DFT results

Task: estimate the HSE06 result for Sc<sub>5</sub>ZrGe<sub>3</sub>Se<sub>3</sub> [#8].
Answer: density 5.15 g cm⁻³ and energy relative to the most stable decomposition products 45 meV per atom

Q: What does r²SCAN give for a (001)-oriented V<sub>11</sub>S<sub>16</sub> surface [#2] (remark: on the VS2 side of (001), O next to V, H to S)?
A: The final-state energy for H<sub>2</sub>O dissociation onto adjacent sites (r2SCAN) is -0.24 eV.

Task: estimate the r²SCAN result for an interstitial copper atom in Mg<sub>2</sub>Ti<sub>3</sub>Se<sub>8</sub> [#198].
Answer: ΔV<sub>rel</sub>(Cu_i) 0.1 Å^3 and change in the cell's net magnetic moment due to a single copper interstitial 0.90 μ_B

Q: What does r2SCAN+rVV10 give for Co<sub>2</sub>Ni<sub>5</sub>Ga<sub>4</sub>Sb<sub>4</sub> [#12]?
A: The density is 8.45 g cm⁻³, the energy relative to the most stable decomposition products is 79 meV per atom, the cohesive energy is 4.08 eV atom⁻¹ and the density of states at the Fermi level is 0.39 per eV per atom.

Q: What does r2SCAN+rVV10 give for KBa<sub>6</sub>MgBi<sub>3</sub>Te<sub>3</sub> [#146]?
A: The enthalpy of formation is -1.43 eV atom⁻¹.

Task: estimate the HSE06 result for Sr<sub>4</sub>Al<sub>6</sub>O<sub>12</sub>S [#217].
Answer: theoretical E<sub>gap</sub> 4.49 eV

Task: estimate the r²SCAN result for La<sub>2</sub>Pd<sub>4</sub>Zn<sub>3</sub> [#64].
Answer: magnetization M 0.00 μB/atom

Task: estimate the r²SCAN result for FeAl [P21/m].
Answer: largest site-resolved magnetic moment 2.53 μ_B, magnetisation μ<sub>0M</sub> 0.00 T, spin polarization ratio at the Fermi energy (absolute value) 0.00 % and energetic preference for ferromagnetism over the lowest-lying alternative ordering -19 meV per magnetic atom
As measured, FeAl (Pm-3m) has an ordered moment of 0 μB (for Fe).

Q: What does r²SCAN give for a (100)-oriented Mn<sub>8</sub>Co<sub>13</sub>Sb<sub>8</sub> surface [#119]?
A: The surface energy per unit area is 1.48 J m-2.

Q: What does r²SCAN give for Li<sub>8</sub>Ti<sub>16</sub>B<sub>40</sub>H<sub>2</sub>Cl [#166]?
A: The density is 3.51 g cm⁻³, the energy relative to the most stable decomposition products is 31 meV per atom, the cohesive energy is 6.00 eV atom⁻¹ and the density of states at the Fermi level is 0.15 per eV per atom.

Task: estimate the r²SCAN result for Ta<sub>8</sub>N<sub>13</sub> [#6].
Answer: theoretical E<sub>gap</sub> 0.00 eV

Task: estimate the G0W0 with spin-orbit coupling result for BaY<sub>2</sub>Hf<sub>4</sub>Se<sub>12</sub> [#12].
Answer: theoretical E<sub>gap</sub> 2.15 eV

Task: estimate the r²SCAN result for tetragonal SrHfO3 [I4/mcm].
Answer: single-particle level of the hole polaron measured from the VBM 1.56 eV and hole self-trapping energy 0.49 eV

Task: estimate the r²SCAN result for TiTa<sub>11</sub>WSi<sub>3</sub>B<sub>14</sub> [#59].
Answer: incompressibility 285 GPa

Task: estimate the r²SCAN result for TiTeO<sub>5</sub> [#14].
Answer: enthalpy of formation -1.94 eV atom⁻¹

Q: What does r²SCAN give for CoOsGe2 [P21]?
A: The incompressibility is 185 GPa.

Q: What does r²SCAN give for TiGeAs [#129]?
A: The G-modulus is 85 GPa and the Young's modulus of elasticity is 208 GPa.

Task: estimate the r2SCAN+rVV10 result for GaCl<sub>3</sub> [#162].
Answer: G-modulus 11 GPa and Young's modulus of elasticity 27 GPa

Q: What does r2SCAN+U give for molybdite (MoO<sub>3</sub>)?
A: The mean atomic volume is 13.0 Å³ per atom.
Measurements on it find a volume of 12.69 Å³/atom (diffraction).

Task: estimate the r²SCAN result for a (100)-oriented NaIr<sub>2</sub>Si<sub>2</sub> surface [#139] (slab: large).
Answer: r2SCAN-calculated adsorption energy E<sub>ads</sub> for CO -2.41 eV

Task: estimate the r2SCAN+rVV10 result for AlWO<sub>4</sub> [#12].
Answer: G-modulus 154 GPa and Young's modulus of elasticity 389 GPa

Q: What does r2SCAN+rVV10 give for Ni23Ge6Se4 [Amm2]?
A: The density is 8.61 g cm⁻³, the cohesive energy is 4.77 eV atom⁻¹ and the density of states at the Fermi level is 0.353 per eV per atom.

Task: estimate the r²SCAN result for Mg<sub>2</sub>Ta<sub>2</sub>W<sub>4</sub>Ru<sub>3</sub> [#139].
Answer: incompressibility 158 GPa

Task: estimate the r²SCAN result for FeGe<sub>2</sub> [#140].
Answer: enthalpy of formation 0.10 eV atom⁻¹

Task: estimate the G₀W₀@r2SCAN result for NdGaO<sub>3</sub> [#62] (start: r²SCAN) (remark: 4f levels left out).
Answer: smallest direct quasiparticle gap from G0W0 on top of r2SCAN 6.15 eV and direct QP gap minus fundamental QP gap (G_0W_0 from r2SCAN) 0.11 eV
Experiment gives it a smallest direct gap of 6.29 eV (generalized ellipsometry).

Task: estimate the the study of doping limits (r2SCAN, against HSE06's band edges) result for GeSi<sub>9</sub> [#160].
Answer: p-type pinning energy relative to the VBM -1.42 eV and n-type Fermi-level pinning position below the conduction band edge -1.14 eV

Q: What does r²SCAN give for Mg<sub>2</sub>Zr<sub>6</sub>N<sub>9</sub> [#36]?
A: The mean atomic volume is 11.9 Å³ per atom.

Task: estimate the r²SCAN result for an interstitial helium atom in Sc<sub>4</sub>Si<sub>3</sub> [#220].
Answer: binding energy for single-He insertion -2.06 eV, ΔV<sub>rel</sub>(He_i) 6.1 Å^3 and change in the cell's net magnetic moment due to a single helium interstitial 0.00 μ_B

Task: estimate the HSE06 result for BiMnSbSeS<sub>3</sub> [#36].
Answer: theoretical E<sub>gap</sub> 1.84 eV

Q: What does GGA-PBEsol give for TaMo<sub>2</sub>C<sub>3</sub> [#194]?
A: The density is 10.78 g cm⁻³, the energy relative to the most stable decomposition products is 126 meV per atom and the density of states at the Fermi level is 0.26 per eV per atom.

Q: What does r²SCAN give for Co<sub>2</sub>AlGe<sub>2</sub> [#164]?
A: The density is 7.28 g cm⁻³, the energy relative to the most stable decomposition products is 81 meV per atom, the cohesive energy is 4.34 eV atom⁻¹ and the density of states at the Fermi level is 0.34 per eV per atom.

Task: estimate the r²SCAN result for the (0001) surface of YMg4Te6 [P-3m1].
Answer: work function φ 5.99 eV